## rocksalt lithium bromide
HSE06 results
theoretical maximum bandgap in the neighbourhood of the Fermi energy: 5.976 eV
theoretical energy gap between occupied and unoccupied states: 5.976 eV
experimental value: band gap 7.6 eV (rock salt, mostly low-temperature values)

## 1T-SnSSe, 2D form, 3-layer slab
PBE0@PBE results
theoretical band gap: 1.96 eV
experimental value: SnSSe (alloy, P-3m1): band gap 1.59 eV (nanostructure, diffuse reflectance)